Computed values

HgTlF3 (space group #221) was studied in HSE06+BSE, where its EB of the lowest-lying direct exciton equals 0.912 eV, its lowest bright exciton energy equals 4.441 eV, its E_onset (α = 10 μm⁻¹) equals 4.210 eV, its optical reflectivity at a wavelength of 589 nm equals 10.89 % and its refractive index n (λ = 589 nm) equals 1.985. Ti2MgC (space group #160) was studied in r2SCAN, where its C13 equals 29.79 GPa, its C33 equals 189.6 GPa, its C44 equals 12.06 GPa and its isotropic Poisson ratio (VRH) equals 0.338. Within PBEsol, CoMn3V2Si2 (space group #160) is found to have an average volume per atom of 10.9 Å^3/atom. Within HSE06, InZnSiN3 (space group #9) (using the ZnInGeN3 cell parameters) is found to have a computed band gap of 2.48 eV. PtLa2Ba (space group #166) was studied in HSE06, where its elastic-constant Debye temperature TD equals 94.45 K. Ni2Co4Fe (space group #160) (biaxially strained by -1.5% in the (0001) plane, cell otherwise fixed) was studied in PBEsol, where its computed band gap equals 0.00 eV. Experiment gives unstrained Ti3Cu4 (I4/mmm) an ordered moment of 0.17 μB (single crystal, for Ti, 5 K, single-crystal neutron diffraction). Ti3Cu4 (space group I4/mmm) (+2.4% biaxial strain in the (001) plane) was studied in LAK, where its D(E) averaged from about 0.2 eV below to about 0.2 eV above EF equals 0.356 states/eV per atom, its near-EF spin polarization equals -9.81 % and its largest local spin magnetic moment μ_spin equals 0.368 μ_B. Within r2SCAN, BiBa2Li2Sb (space group #74) (+2% equibiaxial strain in (001)) is found to have an E_strain of 4.174 meV atom⁻¹ and a ⟨σ∥⟩ (tension positive) of 1.128 GPa. CrB-type NbB (biaxially strained by +2.25% in the (001) plane, cell otherwise fixed) was studied in PBEsol, where its optical reflectivity at a wavelength of 589 nm equals 51.65 %, its refractive index n (λ = 589 nm) equals 3.202, its extinction coefficient at 589 nm equals 2.972, its refractive index n (λ = 193 nm) equals 1.868 and its extinction coefficient at 193 nm equals 2.399. zircon-type VScO4 (-1.5% equibiaxial strain in (110)) was studied in PBEsol, where its E_strain equals 3.759 meV atom⁻¹ and its ⟨σ∥⟩ (tension positive) equals -3.376 GPa. Within OFR2, Ga2Co4VMg (space group #123) is found to have an optical reflectivity at a wavelength of 589 nm of 57.98 %, a refractive index n (λ = 589 nm) of 4.300, an extinction coefficient at 589 nm of 3.584, a refractive index n (λ = 193 nm) of 1.666 and an extinction coefficient at 193 nm of 1.958. Within TASK, C26H12F6N2S4 (space group #2) is found to have a computed direct band gap of 1.800 eV. Within HSE06, Cd2Pb4Se3Te3 (space group #8) (external pressure of 4.5 GPa) is found to have a computed direct band gap of 1.103 eV. TiSnO3 (space group #87) was studied in SevenNet-0 (machine-learned potential), where its average volume per atom equals 15.0 Å^3/atom. Within GAM, HfNiGa2 (space group Cmcm) (remark: doubtful: it includes the strain energy of another functional's geometry) is found to have a ΔHf of -0.64 eV/atom. Within HSE06, Ruddlesden–Popper Hf2Ba3S7 (space group #139) ([110]–[001] shear strain: +2.4%) is found to have a computed direct band gap of 1.749 eV, an E_strain of 1.269 meV atom⁻¹ and a shear component of the stress tensor of 0.647 GPa. Within HSE06, MgSnC2N4 (space group R-3m) is found to have a computed band gap of 2.67 eV. Ag2Cu4Ir (space group Imm2) was studied in PET-OMAD-S (machine-learned potential) (remark: without LO-TO splitting), where its highest-frequency Γ mode without LO–TO splitting equals 223 cm⁻¹. Within HISS, AlNb3N2 (space group #194) (biaxially strained by -3% in the (0001) plane, cell otherwise fixed) is found to have a computed band gap of 0.00 eV. MnMoWV (space group #131) (+0.5% axial strain in the [001] direction) was studied in MACE-MPA-0 (machine-learned potential), where its average volume per atom equals 14.4 Å^3/atom. MnTiO3-II (external pressure of 2.5 GPa) was studied in HSE06, where its net magnetization equals 0.00 Bohr magnetons per atom. Within rev-vdW-DF2, GeSi10C5 (space group P3m1) is found to have a D(E) averaged from about 0.4 eV below to about 0.4 eV above EF of 0.197 states/eV per atom. Within MACE-MPA-0 (machine-learned potential), Ru5Co3PtNi (space group P4mm) is found to have a bulk modulus B of 268 GPa. Al3Fe9O2 (space group #164) was studied in PBEsol, where its average volume per atom equals 10.8 Å^3/atom. Within r2SCAN-L, Au3AgNb6 (space group #38) (remark: doubtful: it includes the strain energy of another functional's geometry) is found to have a ΔHf of -0.08 eV/atom. GeH3F2NOS (space group P-1) (at 0.5 GPa) was studied in r2SCAN+D3(BJ) (remark: doubtful), where its average electron effective mass equals 0.81 m0. Within HSE06, MnLa2BaS5 (space group #140) (ferromagnetic order) is found to have a net magnetization of 0.56 Bohr magnetons per atom. columbite-type SnO2 (+1.2% axial strain in the [001] direction) was studied in TASK, where its median ħω of optical transitions equals 11.23 eV. AlGaTe2 (space group #187) was studied in r2SCAN+rVV10, where its ΔHf equals -0.42 eV/atom. Within r2SCAN, Mn3W5 (space group #139) (remark: doubtful) is found to have an average volume per atom of 14.5 Å^3/atom. Ba2Zn2As2O (space group I4/mmm) was studied in r2SCAN, where its ΔHf equals -1.11 eV/atom. Within TASK, NbTlBa2O6 (space group #148) (+1.6% strain along [0001], no Poisson relaxation) is found to have an average electron effective mass of 0.32 m0.